{"formula": "CoPdNi2Ge4", "sg": "Pm", "case": "on the lattice of PtPdNi2Ge4", "xc": "LDA", "remark": "doubtful: the average over energy may be far from the value at the Fermi level itself, and can even change the other way", "density of electronic states g(E) within roughly 0.2 eV on either side of the Fermi level [states/eV per atom]": 0.374}
{"formula": "enargite Cu3AsS4", "xc": "PBE", "maximum first-shell As–neighbour separation r_max [Å]": 2.306}
{"formula": "PdSe2", "sg": "Pa-3", "case": "-0.75% biaxial strain in the (110) plane", "xc": "PBEsol", "calculated band gap [eV]": 0.00, "experimental value": "unstrained PdSe2 (layered pentagonal, Pbca): band gap = 0.5 eV (optical transmission and reflection)"}
{"formula": "BiSbSeTe2", "case": "isolated sheet, uniaxial strain of +3.2% in the sheet plane, transverse to the shortest primitive vector, no Poisson relaxation", "xc": "PBE", "m_e* [m0]": 0.09}